Simulation summary

hexagonal Li2O2 (P6_3/mmc, #194) by DFT (r2SCAN) → clamped-ion permittivity ε_∞ computed with the r2SCAN functional 2.84
NiAs-type VP, spin-restricted by DFT (r2SCAN) → bulk elastic modulus 177 GPa
Gd2AuON (I-4m2, #119) by DFT (r2SCAN) → magnetic moment per atom 0.00 Bohr magnetons per atom
Ag5Mg2F7 (Cmmm, #65) by DFT (r2SCAN) → magnetic moment per atom 0.00 Bohr magnetons per atom
ZrNi5 (P6/mmm, #191) by DFT-PBE → maximum atomic magnetic moment μ_max 0.29 μ_B, saturation magnetisation μ_0M_s 0.17 T, Fermi-level spin polarization magnitude 33 %, energy of the lowest non-ferromagnetic order relative to the ferromagnetic state 4 meV per magnetic atom
KBr2F (P4/mmm, #123) by DD-r²SCANH with spin-orbit coupling → theoretical bandgap 3.74 eV
GdTa2V2C5 (R-3m, #166) by DFT (r2SCAN) → magnetic moment per atom 0.00 Bohr magnetons per atom
Sc2Cr2O7 (C2/m, #12) by r²SCAN+U → volume per atom 12.5 A^3/atom
Mg2ZnN2 (C2/c, #15) by hybrid DFT (HSE06) → theoretical smallest valence-to-conduction band separation at the same k-point 2.15 eV, crystallographic density D_x 4.06 g/cm³
PbTcO3 (Imma) by DFT (r2SCAN) → formation enthalpy -1.50 eV/atom
KCuCdS2 (I-4m2) by DFT (r2SCAN) → magnetic moment per atom 0.00 Bohr magnetons per atom
Na3LaBi2 (I-42d, #122) by hybrid DFT (HSE06) → theoretical bandgap 1.54 eV
ordered CaSe0.25S0.75 (Pm-3m, #221) by r²SCAN+rVV10 → formation enthalpy -2.44 eV/atom
Cs2HfHgPo4 (I-42m, #121) by r²SCAN+rVV10 → volume per atom 40.4 A^3/atom
scheelite-type BaWO4 (I41/a) by DFT-PBEsol → crystallographic density D_x 6.49 g/cm³ [lab value: density 6.4 g/cm³ (tetragonal)]
TcAl2 (I4/mmm, #139), compare: structure by DFT-PBEsol → PBEsol equilibrium volume 14.20 A^3/atom, formation energy calculated with the PBEsol functional -0.375 eV/atom, highest PBEsol on-site magnetic moment 0.25 μ_B
Ca2Mn2CuAs3 (P6_3/mmc, #194) by DFT (r2SCAN) → magnetic moment per atom 0.00 Bohr magnetons per atom
NpNiB4 (P4/mmm, #123) by DFT (r2SCAN) → maximum atomic magnetic moment μ_max 3.11 μ_B, saturation magnetisation μ_0M_s 0.00 T, Fermi-level spin polarization magnitude 0.0 %, energy of the lowest non-ferromagnetic order relative to the ferromagnetic state -175 meV per magnetic atom
CsFeO2 (I-4) by r²SCAN+U → maximum atomic magnetic moment μ_max 3.71 μ_B, saturation magnetisation μ_0M_s 0.00 T, energy of the lowest non-ferromagnetic order relative to the ferromagnetic state -222 meV per magnetic atom [lab value: CsFeO2 (Pbca): ordered moment 3.9 μB (for Fe, neutron powder diffraction)]
Bi2InO2F5 (Cm, #8) by r²SCAN+rVV10 → volume per atom 13.8 A^3/atom
BOF (P6_3/m, #176) by r²SCAN+rVV10 → magnetic moment per atom 0.00 Bohr magnetons per atom
Li3TaO4 (P6_3mc, #186) by hybrid DFT (HSE06) → volume per atom 11.2 A^3/atom [lab value: Li3TaO4 (C2/c): volume 9.43 Å³/atom (293 K, diffraction)]
CsCuHfTe2S (Cmcm) by r²SCAN+rVV10 → magnetic moment per atom 0.00 Bohr magnetons per atom
Rb2HgF4 (I4/mmm, #139) by r²SCAN+rVV10 → formation enthalpy -2.41 eV/atom